DFT results

rutile MgF2 (P42/mnm), -1.5% uniaxial strain along [100] | PBE+D3 | calculated band gap: 6.97 eV; vs expt.: unstrained MgF2 (P42/mnm): band gap 12.2 eV
Mg2ZnO3 (I4/mmm), uniaxial ε_[100] = +1.6%, ε_⊥ = 0 | PBE0@PBE | calculated band gap: 4.95 eV
ordered In0.5Al0.5Sb (P3m1), shear strain of +1.8% between the [11-20] and [0001] directions | GGA-PBEsol | calculated band gap: 0.39 eV
B2 MnZn (Pm-3m), +1.6% biaxial strain in the (001) plane | RPBE | calculated band gap: 0.00 eV
SnHfO4 (P2_1/c) | LDA | calculated band gap: 2.24 eV
Pt2Pb7Sn (Cm), (001) in-plane biaxial strain of -1% | GGA-PBEsol | calculated band gap: 0.00 eV
ZrSiC2 (P3m1) | GGA-PBE | calculated band gap: 1.11 eV
Cu3ZnF8 (Cmmm) | revPBE | calculated band gap: 0.00 eV
Zn5S4Te (R3m) | GGA-PBEsol (remark: doubtful: the gap is so narrow that the bands may be crossed or inverted) | calculated band gap: 0.11 eV
CuCo2Ge2 (Pmma), -0.8% biaxial strain in the (100) plane | GGA-PBE | calculated band gap: 0.00 eV
ZnGa2Se4 (zinc gallium selenide) (I-4), cell parameters taken from CdGa2Se4 | HSE06@PBE | calculated band gap: 2.03 eV; vs expt.: unstrained ZnGa2Se4 (defect chalcopyrite, I-4): band gap 2.2 eV (298 K, approximate)
In2Al2PAs3 (Cm), -1.6% uniaxial strain along [010] | HSE06@PBE | calculated band gap: 1.53 eV
In3PAsSb (Cm), (001) in-plane biaxial strain of +2.25%, no out-of-plane cell relaxation | GGA-PBE | calculated band gap: 0.00 eV
B20 iron monosilicide, external pressure of 12 GPa | GW (G0W0@PBE) (remark: doubtful: the step to a band edge, which was taken from another method's bands, may not hold here) | calculated band gap: 0.19 eV; vs expt.: FeSi (ε, B20, P213) at ambient pressure: band gap 0.06 eV
Ca3BN3 (P4/mmm) | HSE03 | calculated band gap: 1.13 eV
Pb2ZrSnO6 (P4mm), (110) in-plane biaxial strain of +1% | GGA-PBE | calculated band gap: 2.28 eV
Nb2CrSi6 (C222) | r2SCAN+rVV10 | calculated band gap: 0.00 eV
Ba3LaSi8 (Cmmm) | r²SCAN | calculated band gap: 0.00 eV
Sn2CO2 (I-4m2), at 3 GPa | HSE | calculated band gap: 1.49 eV
cubic germanium telluride (Fm-3m) | HSE | calculated band gap: 0.32 eV; vs expt.: GeTe (amorphous): optical gap 0.52 eV (298 K, photon energy where absorption coefficient is 100 cm-1)
VTaSe4 (P-6m2), (0001) in-plane biaxial strain of +1.6% | r²SCAN | calculated band gap: 0.00 eV
alpha-zinc phosphide (P4_2/nmc), (100) in-plane biaxial strain of -2% | PBE0@PBE | calculated band gap: 1.52 eV; vs expt.: unstrained Zn3P2 (P42/nmc): band gap 1.51 eV (300 K)
Ta2NbWMo2 (Cmm2), (100) in-plane biaxial strain of +1% | GGA-PBE | calculated band gap: 0.00 eV
ordered Al0.5Ga0.5As (Pmn2_1) | GGA-PBE | calculated band gap: 1.07 eV
PbF4 (lead tetrafluoride), free-standing 2D crystal | PBE0 | calculated band gap: 5.10 eV
VMoO5 (vanadyl molybdate) (Amm2), cell parameters taken from NbMoO5 | vdW-DF-C09 | calculated band gap: 0.00 eV; vs expt.: unstrained VMoO5 (P4/n): band gap 1.6 eV (photoacoustic spectroscopy)
Pb4SSe2Te (C2/m), under uniaxial strain of +1% in the [010] direction | GGA-PBE | calculated band gap: 0.32 eV
Ni2In-type magnesium stannide | LDA | calculated band gap: 0.00 eV; vs expt.: Mg2Sn (antifluorite, Fm-3m): band gap 0.33 eV (0 K)
layered hexagonal scandium nitride | B3LYP | calculated band gap: 1.93 eV; vs expt.: ScN (rock salt, Fm-3m): band gap 1.2 eV (ARPES)
ordered In0.5Al0.5P (P3m1) | PBEsol+D3(BJ) | calculated band gap: 1.34 eV; vs expt.: In0.5Al0.5P (zincblende random alloy, F-43m): smallest direct gap 2.6 eV (film, low-temperature optical absorption)
ZrMoSe2Te2, free-standing 2D crystal, cell parameters taken from ZrVSe2Te2 | HSEsol | calculated band gap: 0.00 eV
ordered InP0.8As0.2 (I-4), external pressure of 2 GPa | GGA-PBE | calculated band gap: 0.44 eV